Calculated properties

ScGa3Se4Te2 (C2) / rev-vdW-DF2 / calculated band-gap energy 0.00 eV
PdTe2 (P-3m1), +2% uniaxial strain along [11-20] / HSE06 / average volume per atom 24.6 Å^3/atom; vs experiment: unstrained PdTe2 (P-3m1): volume = 23.90 Å³/atom (113 K, diffraction)
CuAgBr2 (P-4m2) / HSE06 (remark: doubtful: the cell and its end members may not have kept one structure) / mixing energy relative to CuBr and AgBr in the F-43m structure 7.662 meV per atom
MgZr2In (Fmmm) / r2SCAN / unit cell dimension a 6.225 Å / b 6.292 Å / cell length c 8.916 Å / ρ_calc 6.117 g cm⁻³ / average nearest-neighbor distance 3.112 Å / mean Zr–neighbor distance (12 nearest neighbors) 3.137 Å
Ba2MgV2O8 (R-3m) / HSE06 / calculated direct gap Eg,dir 5.501 eV
PdAu2Sn4 (R-3m) / r2SCAN / N(E) within ~0.2 eV of EF 0.401 states/eV per atom
ordered Mg0.2Zn0.8O (R-3m) / PBEsol / bulk modulus B 181 GPa
ordered Sr0.5Ba0.5O2 (C2/m) / MACE-MPA-0 (machine-learned potential) (remark: without LO-TO splitting) / ω_max(Γ) 900 1/cm
ordered BaZn0.5Cd1.5O3 (C2) / LDA (remark: doubtful: it includes the strain energy of another functional's geometry) / ΔHf -1.84 eV per atom
Al2Si2O7 (C2/m) / PBEsol / directionally averaged hole effective mass (harmonic mean) 1.992 m_e / Hill shear modulus 79.60 GPa / Young's modulus (Voigt–Reuss–Hill average) 210.9 GPa / frequency of the highest optical mode at Γ in the computed cell 1222 1/cm / isotropic Poisson ratio (VRH) 0.325 / longitudinal sound speed in the polycrystalline material 9.465 km/s
InGeS (P4/nmm), using the YGeS cell parameters / rev-vdW-DF2+U+SOC / calculated band-gap energy 0.00 eV
HgGeO3 (R-3c) / r2SCAN / ρ_calc 9.936 g cm⁻³ / average nearest-neighbor distance 1.994 Å / unit cell dimension a 5.315 Å / cell length c 13.17 Å / average Hg-site bond length (3 nearest neighbors) 2.243 Å